Simulation summary

Q: What does PET-OMat-S (machine-learned potential) give for hexagonal Ru6Ge2Si (space group P-62m)?
A: The compression modulus is 236 GPa.

Task: estimate the WC result for MoIr3 (space group P63/mmc).
Answer: DOS within ~0.2 eV of E_F 0.599 states/eV per atom

Task: estimate the GGA-PBEsol result for tetragonal Mn2Au3 (space group I4/mmm).
Answer: formation energy from the elements -0.01 eV per atom

Q: What does rev-vdW-DF2 give for PF3 (space group Ama2)?
A: The strong-absorption onset (α = 10 μm⁻¹) is 5.887 eV, the spectral reflectance at 589 nm is 4.156 %, the refractive index at 589 nm is 1.512, the extinction coefficient κ (λ = 589 nm) is 0.000, the refractive index at 193 nm is 1.750 and the extinction coefficient κ (λ = 193 nm) is 1.004.

Q: What does r2SCAN meta-GGA give for stannite Cu2ZnSiS4 (space group I-42m) (+0.8% biaxial strain in the (110) plane)?
A: The strain perpendicular to the (110) plane is -0.621 %.

Q: What does r2SCAN meta-GGA give for SrCa5Se6 (space group C2/m) (remark: doubtful)?
A: The electron effective mass m* is 0.40 m₀.

Q: What does WC give for Sn2HgZnS4 (space group Cm) (remark: doubtful: it includes the strain energy of another functional's geometry)?
A: The formation energy from the elements is -0.42 eV per atom.

Q: What does r2SCAN+D3(BJ) give for triclinic C24H16F4I2N2 (space group P-1)?
A: The direction-averaged hole mass m_h (harmonic mean) is 2.857 m₀.

Q: What does SCAN+rVV10 give for hexagonal Sc3As2Te (space group P63/mmc) (remark: doubtful: it includes the strain energy of another functional's geometry)?
A: The formation energy from the elements is -1.53 eV per atom.

Q: What does PET-OMat-S (machine-learned potential) give for rhombohedral GeBi2Se4 (space group R-3m)?
A: The formation energy from the elements is -0.06 eV per atom.

Q: What does r2SCAN+D3(BJ) give for monoclinic Bi2Te3 (space group C2/m)?
A: The average volume per atom is 35.6 A^3/atom.
Experimentally, Bi2Te3 (R-3m) has a volume of 33.95 Å³/atom (diffraction).

Q: What does r2SCAN meta-GGA give for orthorhombic ZnGeN2 (space group Pna21) (+2% uniaxial strain along [001], other dimensions held)?
A: The ⟨d_NN⟩ is 1.910 Å, the shortest Ge–neighbor distance in the first coordination shell is 1.864 Å and the largest Ge–ligand distance in the first coordination shell is 1.885 Å.

Q: What does r2SCAN meta-GGA give for rhombohedral ZnIn2GeO6 (space group R3) (-0.8% uniaxial strain along [0001])?
A: The strain energy E_s is 0.490 meV/atom and the tension-positive uniaxial stress is -1.472 GPa.

Q: What does GGA-PBEsol give for trigonal BaRuGeO6 (space group P312)?
A: The DOS within ~0.2 eV of E_F is 0.584 states/eV per atom, the spin polarization near the Fermi level is 45.27 % and the max. atomic spin moment m_s is 0.717 μ_B.

Task: estimate the HSE06 hybrid DFT result for monoclinic Au9Zn2 (space group C2/m) (remark: doubtful: it includes the strain energy of another functional's geometry).
Answer: formation energy from the elements -0.11 eV per atom

Task: estimate the rVV10 result for triclinic C7H7ClO4 (space group P-1) (remark: doubtful).
Answer: direction-averaged hole mass m_h (harmonic mean) 5.145 m₀

Q: What does HSE06 hybrid DFT give for tetragonal Mg2AgAlTe4 (space group I-42m) (-0.5% biaxial strain in the (100) plane)?
A: The theoretical smallest direct gap is 2.638 eV, the direction-averaged hole mass m_h (harmonic mean) is 0.477 m₀, the strain energy E_s is -0.089 meV/atom and the mean in-plane normal stress in the tension-positive convention is -0.232 GPa.

Q: What does PET-OMAD-S+D3(BJ) (machine-learned potential) give for trigonal Sb4TeSe3Cl4 (space group P3m1)?
A: The second-order elastic constant C44 is 15.09 GPa and the isotropic Poisson ratio (VRH) is 0.291.

Task: estimate the r2SCAN meta-GGA result for trigonal Co3Ru4Cu5 (space group P3m1).
Answer: compression modulus 208 GPa

Q: What does SCAN give for triclinic KGaBr6 (space group P1) (remark: doubtful)?
A: The direction-averaged hole mass m_h (harmonic mean) is 3.654 m₀.

Task: estimate the SOGGA11 result for tetragonal Sr2CuMn3P4 (space group P-4m2).
Answer: DOS within ~0.2 eV of E_F 0.864 states/eV per atom, spin polarization near the Fermi level -66.29 % and max. atomic spin moment m_s 3.838 μ_B

Task: estimate the HSE06 hybrid DFT result for vacancy-ordered double perovskite Cs2TeBr6 (+1.5% uniaxial strain along [001]).
Answer: average volume per atom 39.4 A^3/atom
When unstrained Cs2TeBr6 (Fm-3m) is measured, the volume is 35.85 Å³/atom (diffraction).

Task: estimate the vdW-DF-cx result for orthorhombic NiGe2 (space group Cmce) (+0.75% shear strain between [100] and [010]).
Answer: theoretical bandgap 0.00 eV

Q: What does r2SCAN+D3(BJ) give for orthorhombic C10H4F2O2Te (space group Pnma)?
A: The Hill shear modulus is 4.15 GPa, the VRH Young's modulus is 11.06 GPa and the isotropic Poisson ratio (VRH) is 0.333.